AlB7As8 (Imm2) by PBE+D3(BJ) => cell volume per atom 18.6 Å³/atom
cubic O2Zr (Fm-3m), at 4 GPa by GGA-PBE => cell volume per atom 11.0 Å³/atom; vs observed: O2Zr (Fm-3m) at ambient pressure: volume 11.34 Å³/atom (diffraction)
CaCrF6K (P321) by PBE+U => cell volume per atom 16.1 Å³/atom
Ag3BrS (R3) by r²SCAN => cell volume per atom 22.4 Å³/atom
InAlN2 (P-6m2), at 16 GPa by SCAN => cell volume per atom 11.6 Å³/atom
BiCl2CuSe (Cmcm) by rev-vdW-DF2 => cell volume per atom 23.1 Å³/atom
Ag2CuSn (Fm-3m), at 12 GPa by GGA-PBE => cell volume per atom 16.3 Å³/atom
ReBiO4 (Cmcm) by PET-MAD-S 1.6 (machine-learned potential) => cell volume per atom 13.2 Å³/atom; vs observed: volume 13.20 Å³/atom (diffraction)
AsMgPSi (R3m), +3% biaxial strain in the (0001) plane by LAK => cell volume per atom 23.9 Å³/atom
NW (P6_3mc) by vdW-DF-cx => cell volume per atom 11.7 Å³/atom; vs observed: NW (P-6m2): volume 10.23 Å³/atom (diffraction)
As5In8Sb3 (Pm), -1.5% biaxial strain in the (100) plane by GGA-PBE => cell volume per atom 31.5 Å³/atom
CSi9 (Cm), -1.2% uniaxial strain along [001] by SevenNet-0 (machine-learned potential) => cell volume per atom 17.9 Å³/atom